First-principles data

CoMoB<sub>4</sub> in Pmma, orthorhombic was studied in r²SCAN, where its bulk modulus K equals 268 GPa.
Cu<sub>6</sub>BC<sub>5</sub>N<sub>2</sub> in P3m1, trigonal was studied in r2SCAN+rVV10, where its bulk modulus K equals 143 GPa.
Within r2SCAN+rVV10, Ca1 Hf1 N15 O1 Y14 in P4mm is found to have a bulk modulus K of 172 GPa.
Within r²SCAN, scheelite-type scandium vanadate in I4<sub>1</sub>/a, tetragonal is found to have a bulk modulus K of 174 GPa. As measured, ScVO4 (zircon, I41/amd) has a bulk modulus of 178 GPa (300 K, high-pressure powder XRD).
Within r²SCAN, GaBiY<sub>2</sub>O<sub>7</sub> in Imma, orthorhombic is found to have a bulk modulus K of 175 GPa.
Within r²SCAN, TaAsO4 in Pna21 is found to have a bulk modulus K of 75 GPa.
Within r²SCAN, Pd<sub>2</sub>Rh<sub>3</sub>Nb in P-3m1, trigonal is found to have a bulk modulus K of 235 GPa.
Ta<sub>8</sub>CuK<sub>7</sub>O<sub>24</sub> in P4mm, tetragonal was studied in r²SCAN, where its bulk modulus K equals 183 GPa.
Sc<sub>3</sub>ZnN<sub>2</sub> in P6<sub>3</sub>/mmc, hexagonal was studied in r²SCAN, where its bulk modulus K equals 125 GPa.
Cs7AuSn8I8O48 in C2 was studied in r²SCAN, where its bulk modulus K equals 52 GPa.
Ti<sub>5</sub>N<sub>6</sub> in Cmme, orthorhombic was studied in PBEsol, where its bulk modulus K equals 253 GPa.
Within r²SCAN, MnMoNbZr<sub>3</sub>Ge<sub>3</sub> in Imm2, orthorhombic is found to have a bulk modulus K of 143 GPa.
Within r²SCAN, Zn<sub>4</sub>MgS<sub>5</sub> in I-4m2, tetragonal is found to have a bulk modulus K of 74 GPa.
Al<sub>2</sub>CdSiP<sub>4</sub> in Pc, monoclinic was studied in r²SCAN, where its bulk modulus K equals 86 GPa.
Si<sub>5</sub>O<sub>25</sub>As<sub>6</sub> in R-3, rhombohedral was studied in LDA, where its bulk modulus K equals 73 GPa.
Within r²SCAN, CoTc<sub>2</sub>V<sub>2</sub>Ti in Cmmm, orthorhombic is found to have a bulk modulus K of 226 GPa.